Computed values

C15 TaV2 by rev-vdW-DF2 => isotropic shear modulus 34.6 GPa, isotropic Young's modulus 98.2 GPa, isotropic Poisson's ratio 0.419, elastic constant C11 260 GPa, elastic constant C12 174 GPa, elastic constant C13 174 GPa [observed: shear modulus 47.8 GPa (10 K, resonant ultrasound spectroscopy), Poisson's ratio 0.375 (300 K, resonant ultrasound spectroscopy); TaV2 (alloy, Im-3m): Young's modulus 143.8 GPa (295 K, resonant ultrasound spectroscopy)]
hexagonal close-packed titanium by r2SCAN meta-GGA => isotropic shear modulus 53.6 GPa, isotropic Young's modulus 139 GPa, isotropic Poisson's ratio 0.302, elastic constant C11 190 GPa, elastic constant C12 87.2 GPa, elastic constant C13 76.4 GPa [observed: shear modulus 43.8 GPa (293 K), Young's modulus 116 GPa (hcp, 293 K), Poisson's ratio 0.34 (hcp), C11 162.4 GPa (single crystal), C12 92 GPa (α, hexagonal close-packed, single crystal, 298 K, adiabatic), C13 69 GPa (hcp alpha, single crystal, ultrasonic)]